Calculated properties

hexagonal diamond Si (No. 194), shear strain of +2.25% between the [11-20] and [0001] directions by HSE06 → computed VBM–CBM gap 0.93 eV [expt.: unstrained Si (4-layer polytype, P63/mmc): band gap = 1.2 eV (optical transmission)]
tetragonal MoCoPt2 (No. 123) by r2SCAN → average DOS within approximately ±0.2 eV of the Fermi level 0.909 states/eV per atom, mean Fermi velocity ⟨v_F⟩ 3.155 10⁵ m/s, DOS spin polarization near E_F 26.94 %, maximum local spin moment 1.808 μ_B
orthorhombic Ge2Si11C (No. 44) by PET-OMat-S (machine-learned potential) → formation energy per atom 0.13 eV atom⁻¹
CsYbBr3 (Pm-3m) by r2SCAN → bulk modulus B_0 26 GPa
trigonal InGeTe3 (No. 162) by r²SCAN+rVV10 → lattice constant a 7.151 angstrom, unit-cell edge length c 7.224 angstrom, mass density 5.920 g/cm3, average nearest-neighbour interatomic distance 2.632 angstrom
cubic SrZn5 (No. 216), using the SrAg5 cell parameters by PBEsol → average nearest-neighbour interatomic distance 2.918 angstrom, average distance from the Zn site to its first coordination shell 2.976 angstrom
trigonal NbMo3Se6Te2 (No. 156), (0001) in-plane biaxial strain of -1.6% by r²SCAN+D3(BJ) → lattice constant a 3.344 angstrom, unit-cell edge length c 26.59 angstrom, mass density 7.157 g/cm3, average nearest-neighbour interatomic distance 2.568 angstrom, d_min(Mo–first shell) 2.522 angstrom, longest Mo bond length in the first coordination shell 2.699 angstrom
LuHI2 (P63/mmc) by PET-OMat-S+D3(BJ) (machine-learned potential) → bulk modulus B_0 33 GPa
VSe (Cmcm), +3% uniaxial strain along [010], other dimensions held by HSE06 → maximum local spin moment 2.527 μ_B
cubic antiperovskite Ca3SnO, (110) in-plane biaxial strain of +1.5% by OFR2 (remark: doubtful: the gap is so narrow that the bands may be crossed or inverted) → computed direct band gap 0.077 eV
Pb5MgSe6 (C2/m) by GFN1-xTB (tight binding) (remark: without LO-TO splitting) → highest phonon wavenumber at q = 0 (without LO–TO splitting) 185 cm⁻¹
orthorhombic MnRhNiZn (No. 47) by PBEsol (remark: doubtful) → mean Fermi velocity ⟨v_F⟩ 3.378 10⁵ m/s